We ran PBEsol+D3(BJ) on the (0 0 1) face of In1 Se1 (Pnnm) (10.3 Å film) and found that its electron affinity is 4.82 eV. In experiments on In1 Se1 (layered, R3m), the electron affinity is 4.45 eV (few layers). We ran rev-vdW-DF2 on the (0 1 0) face of Hf1 O4 Zr1 (Pc) (5.2 Å film) and found that its electron affinity is 3.60 eV.